{"formula": "Mg3LuTe4", "sg": "No. 65", "xc": "HSE06", "density of states within about 0.2 eV of the Fermi level [states/eV per atom]": 0.286}
{"formula": "Hg2Cd3S4Te", "sg": "R3m", "case": "+2.25% biaxial strain in the (10-10) plane, other dimensions held", "xc": "HSE06", "calculated band gap [eV]": 0.00}
{"formula": "Nb7Pt", "sg": "No. 139", "xc": "MACE-MPA-0 (machine-learned potential)", "shear modulus (Hill average) [GPa]": 50.29, "Young's modulus (Hill average) [GPa]": 140.0, "elastic constant C11 [GPa]": 280.9, "elastic constant C12 [GPa]": 204.0, "elastic constant C13 [GPa]": 165.6, "elastic constant C33 [GPa]": 315.6}
{"formula": "HfZr3S6Se2", "sg": "No. 166", "xc": "r2SCANh", "calculated smallest direct gap [eV]": 1.018}
{"formula": "TaSn2S2Se4", "sg": "Cm", "xc": "vdW-DF3-opt1", "volume [Å³ per atom]": 24.8}
{"formula": "AgCuAuSn", "sg": "No. 47", "xc": "vdW-DF2", "density of states within about 0.2 eV of the Fermi level [states/eV per atom]": 0.292}
{"formula": "FePtPd3Cu3", "sg": "Pmm2", "xc": "r2SCAN", "magnetic moment [μB per atom]": 0.53}
{"formula": "Pb3ZrTiSnO9", "sg": "No. 8", "case": "-1% biaxial strain in the (010) plane", "xc": "PBEsol", "electron effective mass [electron masses]": 0.35}
{"formula": "TaPtSe4", "sg": "No. 15", "xc": "HSE06+D3(BJ)", "remark": "doubtful: it includes the strain energy of another functional's geometry", "energy relative to the P-3m1 order with 0% unlike pairs [meV/atom]": 105.7}
{"formula": "CoFe", "sg": "No. 67", "xc": "PBEsol", "lattice constant a [Å]": 2.775, "lattice constant b [Å]": 3.960, "lattice constant c [Å]": 7.904, "density [g/cm³]": 8.778, "mean distance to the nearest neighbour [Å]": 2.406, "observed": "CoFe (phase not stated): density 8031 kg/m³"}
{"formula": "Sr4MgO5", "sg": "No. 87", "xc": "rigid-ion Morse (force field)", "volume [Å³ per atom]": 15.6}
{"formula": "monoclinic Cu2SiS3", "xc": "r2SCAN", "lattice constant a [Å]": 6.305, "lattice constant b [Å]": 11.10, "lattice constant c [Å]": 6.286, "density [g/cm³]": 3.997, "mean distance to the nearest neighbour [Å]": 2.174, "β of the conventional cell [°]": 108.3, "observed": "a = 5.29, c = 10.156 Å (low-temperature form, 298 K, on the paper's own axes), density 3.63 g/cm³ (low-temperature)"}
{"formula": "C6H4S4", "sg": "P-1", "xc": "HSE06+D3(BJ)", "remark": "doubtful: the cell isn't fully relaxed", "calculated band gap [eV]": 2.62}
{"formula": "Cu4Si", "sg": "I4/m", "case": "+0.5% uniaxial strain along [110]", "xc": "r2SCAN+D3(BJ)-ATM", "density of states within about 0.2 eV of the Fermi level [states/eV per atom]": 0.243, "energy relative to the unstrained cell [meV/atom]": 0.134, "uniaxial stress, positive in tension [GPa]": 0.733}
{"formula": "Cd2InVAs4", "sg": "No. 82", "case": "+1.5% biaxial strain in the (001) plane", "xc": "HSE06", "volume [Å³ per atom]": 26.6}
{"formula": "Sr3MgFe2O9", "sg": "No. 164", "xc": "vdW-DF-C09", "largest spin moment on one atom [μB]": 2.164}
{"formula": "SmAuO3", "sg": "No. 221", "xc": "TM", "formation energy [eV per atom]": -1.32}
{"formula": "Ba2CoB2O6", "sg": "No. 166", "xc": "MACE-MPA-0 (machine-learned potential)", "remark": "without LO-TO splitting", "highest zone-center phonon [cm⁻¹]": 1103}
{"formula": "NiAu", "sg": "No. 166", "xc": "TPSS", "formation energy [eV per atom]": 0.20}
{"formula": "LiLa2RuO6", "sg": "No. 12", "xc": "PBEsol", "formation energy [eV per atom]": -2.52}
{"formula": "CsCl-type CoSi", "sg": "Pm-3m", "case": "-0.8% uniaxial strain along [001]", "xc": "GW (G0W0@PBEsol)", "density of states within about 0.2 eV of the Fermi level [states/eV per atom]": 0.845, "spin polarisation near the Fermi level [%]": -60.00}
{"formula": "MoPt3Co2", "sg": "No. 187", "xc": "r2SCAN", "magnetic moment [μB per atom]": 0.79}
{"formula": "NaH3NBr", "sg": "No. 4", "xc": "r2SCAN", "electron effective mass [electron masses]": 0.42}
{"formula": "NpRu2Si2", "sg": "I4/mmm", "xc": "HSE06", "volume [Å³ per atom]": 16.7, "observed": "volume 16.33 Å³/atom (diffraction)"}